DFT results

At the DFT-PBEsol level, a sheet of Mo2SSe3 (+1% in-plane uniaxial strain perpendicular to the shortest lattice vector) shows a transverse strain in the plane of -0.209 %.
At the LAK level, Ga6AlSb7 (Imm2) shows a hole mass (harmonic mean over directions) of 0.057 m_e.
According to DFT-PBE, Y2InGa3N6 (P31m) has a calculated band gap of 1.0 eV.
According to PET-MAD-S 1.6 (machine-learned potential), Pb3GeSi6 (R3m) has a formation energy of 0.3 eV/atom.
According to MACE-MPA-0 (machine-learned potential), Ge3SiO8 (R-3) (-1.2% biaxial strain in the (0001) plane) has a volume of 9 Å³/atom.
According to LAK, w-BAs (remark: without LO-TO splitting) has a highest zone-center phonon of 708 cm-1. Experimentally, BAs (zinc blende, F-43m) has a highest zone-centre phonon of 698 cm⁻¹ (single crystal, 294 K, Raman spectroscopy).
According to DFT-PBEsol, TaNbSi2 (R-3m) has a lattice constant a of 3.608 Å, a lattice constant c of 17.65 Å, a density of 8.260 g/cm³, a mean distance to the nearest neighbour of 2.550 Å, a shortest distance from Si to its first shell of neighbours of 2.549 Å and a longest distance from Si to its first shell of neighbours of 2.552 Å.
According to revPBE+D3(BJ), GeSiO4 (Cmmm) (-1.6% uniaxial strain along [100]) has a hole mass (harmonic mean over directions) of 1.290 m_e, an energy relative to the unstrained cell of 3.592 meV/atom and a uniaxial stress, positive in tension of -8.282 GPa.
According to HSE06@PBE, Zn4HfSiO8 (I-4) has a calculated band gap of 4.3 eV.
According to AM05, KSrNbTaO6 (F-43m) (keeping the KSrNbBiO6 lattice) has a density of states within about 0.2 eV of the Fermi level of 0.206 states/eV per atom.
At the DFT (LDA) level, OsRh3B8 (Amm2) (-2.4% equibiaxial strain in (001), other strain components zero) shows a density of states within about 0.4 eV of the Fermi level of 0.408 states/eV per atom, an energy relative to the unstrained cell of 23.01 meV/atom and a mean in-plane stress, positive in tension of -18.36 GPa.
At the PET-MAD-S 1.6 (machine-learned potential) level, Hf4CN2 (I-4m2) (biaxial ε∥ = -0.8%, (100) plane) shows a volume of 13 Å³/atom.
According to DFT-r2SCAN, HfTiGe2 (R-3m) has a density of states within about 0.2 eV of the Fermi level of 0.234 states/eV per atom and a mean Fermi velocity of 4.580 10⁵ m/s.
According to PBE+D3(BJ), Al2NP (R3m) (biaxial ε∥ = -1.5%, (0001) plane) has a volume of 15 Å³/atom.
According to PET-MAD-S 1.6 (machine-learned potential), Si5Ge2CSn2 (Imm2) (at 3 GPa) has a volume of 20 Å³/atom.
At the MACE-MPA-0 (machine-learned potential) level, YAuS2O8 (Amm2) shows a formation energy of -1.8 eV/atom.